Simulation summary

- Cd4S2SeTe (space group No. 8): PET-OMat-S+D3(BJ) (machine-learned potential) isotropic shear modulus μ (Hill approximation) 13.50 GPa, aggregate Young's modulus Y (VRH) 37.13 GPa, Hill-averaged Poisson ratio 0.376, isotropic aggregate V_P 3.579 km s⁻¹, polycrystalline transverse sound velocity 1.598 km s⁻¹, Debye temperature Θ_D from the average sound velocity 176.2 K
- ZrHf5C5N (space group No. 8): PET-MAD-S 1.6 (machine-learned potential) isotropic shear modulus μ (Hill approximation) 170.5 GPa, aggregate Young's modulus Y (VRH) 406.5 GPa, max. Γ phonon freq. (computed cell) 672.1 1/cm, ZrHf5N6–ZrHf5C6 mixing energy (C2/m endmembers as reference) -47.77 meV/atom, Hill-averaged Poisson ratio 0.192, isotropic aggregate V_P 6.172 km s⁻¹
- TiFe2Ni3O8 (space group No. 12): CHGNet 0.3.0 (machine-learned potential) isotropic shear modulus μ (Hill approximation) 33.56 GPa, aggregate Young's modulus Y (VRH) 92.34 GPa, max. Γ phonon freq. (computed cell) 570.1 1/cm, Fe3Ni3O8–Ti3Ni3O8 mixing energy (R-3m endmembers as reference) -56.27 meV/atom, Hill-averaged Poisson ratio 0.376, isotropic aggregate V_P 5.801 km s⁻¹
- ferroelectric lithium niobate: PET-MAD-S 1.6 (machine-learned potential) isotropic shear modulus μ (Hill approximation) 62.71 GPa, aggregate Young's modulus Y (VRH) 157.7 GPa, elastic stiffness c11 193.7 GPa, elastic stiffness c12 55.62 GPa, elastic stiffness c13 63.36 GPa, elastic stiffness c33 224.3 GPa; vs expt.: shear modulus = 68 GPa, Young's modulus = 170 GPa, C11 = 200 GPa (single crystal, constant electric field), C12 = 53 GPa (single crystal), C13 = 75 GPa (single crystal), C33 = 245 GPa (single crystal, constant field)
- Ni3PtGeSi3 (space group No. 6): SevenNet-0 (machine-learned potential) isotropic shear modulus μ (Hill approximation) 35.87 GPa, aggregate Young's modulus Y (VRH) 99.60 GPa, max. Γ phonon freq. (computed cell) 374.5 1/cm, Pt4GeSi3–Ni4GeSi3 mixing energy (Pm endmembers as reference) -5.380 meV/atom
- magnesium metasilicate (MgSiO3) (space group No. 12): SevenNet-l3i5 (machine-learned potential) isotropic shear modulus μ (Hill approximation) 79.33 GPa, aggregate Young's modulus Y (VRH) 194.6 GPa, Hill-averaged Poisson ratio 0.227, isotropic aggregate V_P 8.340 km s⁻¹, polycrystalline transverse sound velocity 4.959 km s⁻¹, Debye temperature Θ_D from the average sound velocity 750.5 K; vs expt.: MgSiO3 (Pbca): Poisson's ratio = 0.215 (295 K, Voigt-Reuss-Hill average of measured elastic constants); MgSiO3 (Pnma): shear modulus = 172.9 GPa (polycrystal, Brillouin scattering); MgSiO3 (perovskite, Pnma): longitudinal speed of sound = 10.86 km/s (298 K, ultrasonic), transverse speed of sound = 6.69 km/s (298 K); MgSiO3 (phase not stated): Young's modulus = 90 GPa (ceramic), Debye temperature = 710 K
- HfZrTiN3 (space group No. 156): PET-MAD-S 1.6 (machine-learned potential) isotropic shear modulus μ (Hill approximation) 140.4 GPa, aggregate Young's modulus Y (VRH) 347.4 GPa, elastic stiffness c11 390.5 GPa, elastic stiffness c12 111.0 GPa, elastic stiffness c13 153.4 GPa, elastic stiffness c33 370.9 GPa
- Al2AsP (space group No. 11): PET-OMAD-S (machine-learned potential) isotropic shear modulus μ (Hill approximation) 33.36 GPa, aggregate Young's modulus Y (VRH) 85.78 GPa, max. Γ phonon freq. (computed cell) 408.8 1/cm, AlP–AlAs mixing energy (R-3m endmembers as reference) 11.81 meV/atom, Hill-averaged Poisson ratio 0.285, Vickers hardness (empirical model) 5.038 GPa
- InAlN2 (space group No. 31): CHGNet 0.3.0 (machine-learned potential) isotropic shear modulus μ (Hill approximation) 51.95 GPa, aggregate Young's modulus Y (VRH) 139.8 GPa, Hill-averaged Poisson ratio 0.346, Vickers hardness (empirical model) 7.845 GPa, isotropic aggregate V_P 6.389 km s⁻¹, polycrystalline transverse sound velocity 3.103 km s⁻¹
- RbSrCl3 (space group No. 63): PBE isotropic shear modulus μ (Hill approximation) 7.40 GPa, aggregate Young's modulus Y (VRH) 19.52 GPa, max. Γ phonon freq. (computed cell) 214.2 1/cm, Hill-averaged Poisson ratio 0.320, isotropic aggregate V_P 3.170 km s⁻¹, polycrystalline transverse sound velocity 1.632 km s⁻¹
- PdNi (space group No. 12): EAM (force field) isotropic shear modulus μ (Hill approximation) 44.42 GPa, aggregate Young's modulus Y (VRH) 121.7 GPa, Hill-averaged Poisson ratio 0.369, isotropic aggregate V_P 4.528 km s⁻¹, polycrystalline transverse sound velocity 2.062 km s⁻¹, Debye temperature Θ_D from the average sound velocity 293.4 K
- SnGe2N4 (space group No. 11): MACE-MPA-0+D3(BJ) (machine-learned potential) isotropic shear modulus μ (Hill approximation) 47.23 GPa, aggregate Young's modulus Y (VRH) 129.7 GPa, Hill-averaged Poisson ratio 0.373, Vickers hardness (empirical model) 7.132 GPa, isotropic aggregate V_P 6.516 km s⁻¹, polycrystalline transverse sound velocity 2.935 km s⁻¹
- lithium trisulfide (Li2S3) (space group No. 36): MACE-MPA-0 (machine-learned potential) isotropic shear modulus μ (Hill approximation) 7.76 GPa, aggregate Young's modulus Y (VRH) 20.30 GPa, max. Γ phonon freq. (computed cell) 434.9 1/cm, Hill-averaged Poisson ratio 0.308, isotropic aggregate V_P 3.908 km s⁻¹, polycrystalline transverse sound velocity 2.059 km s⁻¹
- BaSrZrTiO6 (space group No. 216): SevenNet-l3i5 (machine-learned potential) isotropic shear modulus μ (Hill approximation) 79.82 GPa, aggregate Young's modulus Y (VRH) 205.0 GPa, max. Γ phonon freq. (computed cell) 788.9 1/cm, Hill-averaged Poisson ratio 0.284, isotropic aggregate V_P 6.928 km s⁻¹, polycrystalline transverse sound velocity 3.803 km s⁻¹
- CdTlIn3As4Se (space group No. 160): MACE-MPA-0+D3(BJ) (machine-learned potential) isotropic shear modulus μ (Hill approximation) 16.11 GPa, aggregate Young's modulus Y (VRH) 44.00 GPa, elastic stiffness c11 81.93 GPa, elastic stiffness c12 43.42 GPa, elastic stiffness c13 37.53 GPa, elastic stiffness c33 88.38 GPa
- ZrCo6Si6 (space group No. 191): PET-OMat-S (machine-learned potential) isotropic shear modulus μ (Hill approximation) 124.2 GPa, aggregate Young's modulus Y (VRH) 309.4 GPa, elastic stiffness c11 349.5 GPa, elastic stiffness c12 103.4 GPa, elastic stiffness c13 110.7 GPa, elastic stiffness c33 496.4 GPa